Calculated properties

[r2SCAN+rVV10 shifted to the HSE06 gap] C12H12B2F4N4O (No. 4): efficiency of an ideal solar cell 0.5 μm thick by direct absorption = 1.6 %
[r2SCAN with spin–orbit coupling] MnTiYGe2 (No. 119): orbital moments (spins along c, Ti) = -0.022 μB, orbital moments (spins along c, Mn) = 0.016 μB, orbital moments (spins along a, Ti) = -0.014 μB, orbital moments (spins along a, Mn) = 0.013 μB
[HSE] monoclinic ZrO2 (No. 14), nearest-neighbor Ga_{Zr}–Ga_{Zr} pair: binding energy (positive if they attract) (Ga_Zr(-1) + Ga_Zr(-1) → Ga_Zr–Ga_Zr(-2)) = 0.04 eV
[r²SCAN] Ca2Au3Ga6 (P-62m), 197Au Mössbauer spectrum: quadrupole splitting (Au) = -1.53 mm/s, field gradient Vzz (Au) = -13.7 ×10²¹ V/m², field gradient's asymmetry (Au) = 0.56
[r2SCAN with HSE06 band edges] half-Heusler RhZrSb, N_{Sb} defect: unpaired electrons (charge -4) = 2
[r2SCAN+rVV10] AuCuTe2 (No. 122): quadrupole coupling size (Au) = 62.7 MHz, highest NQR line (Au) = 31.4 MHz
[HSE06 with spin–orbit coupling] Bi2Ge2Te5 (No. 160), holes: highest power factor over relaxation time (300 K) = 3.2 ×10¹⁰ W/(m K² s), highest power factor over relaxation time (600 K) = 2.4 ×10¹⁰ W/(m K² s), highest power factor over relaxation time (900 K) = 4.3 ×10¹⁰ W/(m K² s)
[r²SCAN] AlGaPdBa (No. 160): daylight through a 10 nm film = 47 %
[r²SCAN] PtY2S (No. 166): states at Fermi level = 0.56 per eV per atom, unenhanced Sommerfeld coefficient = 5.24 mJ/(mol K²)
[HSE06 with spin–orbit coupling] LiCsF2 (No. 15), holes (remark: The holes are so heavy that they may hop rather than move in bands, which the calculation assumes): highest power factor over relaxation time (300 K) = 15 ×10¹⁰ W/(m K² s), highest power factor over relaxation time (600 K) = 16 ×10¹⁰ W/(m K² s), highest power factor over relaxation time (900 K) = 16 ×10¹⁰ W/(m K² s)
[r²SCAN] AuRh2Mg3 (No. 65): lowest plasmon = 13.09 eV
[r2SCAN+rVV10 shifted to the HSE06 gap] CaBiS2F (P4/nmm): direct absorption at 589 nm = 28 per μm
[r²SCAN] Zn3AuAgCu (No. 11): field gradient Vzz (Au) = 8.76 ×10²¹ V/m², field gradient's asymmetry (Au) = 0.85, quadrupole coupling size (Au) = 116 MHz, highest NQR line (Au) = 64.6 MHz
[r2SCAN+rVV10] Sn(100) (I41/amd)/ZnAl2O4(111) (Fd-3m) junction (remark: this method failed a lab check: work of separation): work of separation = 1.40 J/m²
[r2SCAN+rVV10] bilayer Mg3Si2O5(OH)4: work of separation = 0.221 J/m², shear stiffness = 7.0 GPa/nm
[r²SCAN] ZnAu2Ba5 (No. 140): field gradient Vzz (Au) = -10.2 ×10²¹ V/m², field gradient's asymmetry (Au) = 0.99, quadrupole coupling size (Au) = 135 MHz, highest NQR line (Au) = 77.7 MHz, field gradient Vzz (Zn) = -1.77 ×10²¹ V/m²
[r2SCAN with spin–orbit coupling] Al2MnTeO8 (No. 65): orbital moments (spins along [0.17 1 0], Mn) = -0.015 μB, orbital moments (spins along [1 −0.16 0], Mn) = -0.019 μB
[r²SCAN] WTa10 (No. 12): lowest plasmon = 20.39 eV
[HSEsol] Heusler GaVCo2: formation energy = -0.32 eV per atom [measured: formation enthalpy = -113 kJ/mol (at 298 K, by direct synthesis calorimetry)]
[r2SCAN with spin–orbit coupling] VHgO3 (No. 2): undoped Seebeck coefficient (900 K) = 450 μV/K
[r²SCAN] KHf2P3O12 (No. 167), evaluated at temperature T = 300 K: lattice thermal conductivity within one 100 nm grain (c) = 1.2 W/(m K)
[HSE06 with spin–orbit coupling] AgLaSrTe2S (No. 63): undoped Seebeck coefficient (a, 600 K) = 13 μV/K, undoped Seebeck coefficient (b, 600 K) = 160 μV/K, undoped Seebeck coefficient (c, 600 K) = -430 μV/K
[r2SCAN shifted to the HSE06 gap] La(SeO3)2 (P21/c): direct absorption at 589 nm = 19 per μm
[r²SCAN] PtRuTa2 (No. 139): quadrupole coupling size (Ru) = 7.43 MHz, highest NQR line (Ru) = 2.23 MHz, field gradient Vzz (Pt) = 6.03 ×10²¹ V/m², field gradient's asymmetry (Pt) = 0.00
[r²SCAN] MnLaN2 (No. 5): formation energy = -1.13 eV per atom
[r²SCAN] Co7Y2 (No. 166): resistivity times mean free path along worst axis = 18.7 ×10⁻¹⁶ Ω m², spin polarisation of current = 51 %
[r2SCAN+rVV10] HgAsS2Br (No. 11): field gradient Vzz (Hg) = -51.2 ×10²¹ V/m², field gradient's asymmetry (Hg) = 0.36, quadrupole coupling size (Hg) = 479 MHz, highest NQR line (Hg) = 245 MHz
[r2SCAN+U] PdCo2Na3O6 (No. 5): hole mass (along b) = 18 m_e, hole mass (at 3° from a) = 21 m_e, hole mass (at 3° from the normal to the ab plane) = 45 m_e
[r2SCAN with spin–orbit coupling] Ni3Co6MoTi2 (No. 160): orbital moments (spins along c, Mo) = 0.003 μB, orbital moments (spins along a, Mo) = 0.000 μB, orbital moments (spins along a, Ni) = 0.009 μB
[r2SCAN with spin–orbit coupling] Rh2CaO6 (No. 162): magnetic anisotropy constant = 0.20 MJ/m³, magnetic anisotropy energy = 0.072 meV per magnetic atom
[r2SCAN+rVV10] NH4NaPO3F·H2O (No. 7): rms displacement along one axis at 298 K (Na) = 0.132 Å, rms displacement along one axis at 298 K (P) = 0.106 Å, rms displacement along one axis at 298 K (O) = 0.139 Å, rms displacement along one axis at 298 K (N) = 0.138 Å, rms displacement along one axis at 298 K (H) = 0.188 Å, rms displacement along one axis at 298 K (F) = 0.153 Å
[r²SCAN] Pt6Pd2Ni (No. 12): field gradient Vzz (Ni) = 3.12 ×10²¹ V/m², field gradient's asymmetry (Ni) = 0.10, quadrupole coupling size (Ni) = 12.2 MHz, highest NQR line (Ni) = 6.12 MHz, field gradient Vzz (Pd) = 1.17 ×10²¹ V/m², field gradient's asymmetry (Pd) = 0.78